{"formula": "rocksalt NaBr", "sg": "Fm-3m", "lab value": "band gap 7.1 eV", "xc": "HSE06+D3(BJ)", "theoretical band gap [eV]": 5.29}
{"formula": "cadmium mercury telluride CdHg2Te3", "sg": "C2", "case": "+3% strain along [100], no Poisson relaxation", "xc": "DFT-LDA", "theoretical band gap [eV]": 0.45}
{"formula": "KTaO3", "sg": "Pm-3m", "case": "-1.5% uniaxial strain along [111]", "lab value": "KTaO3 (Pm-3m): band gap 3.6 eV (n-type)", "xc": "r2SCAN meta-GGA", "theoretical band gap [eV]": 2.59}
{"formula": "alpha-TeO2", "sg": "P41212", "lab value": "band gap 3.58 eV (powder, 295 K, diffuse reflectance)", "xc": "PBE0@PBE", "theoretical band gap [eV]": 4.57}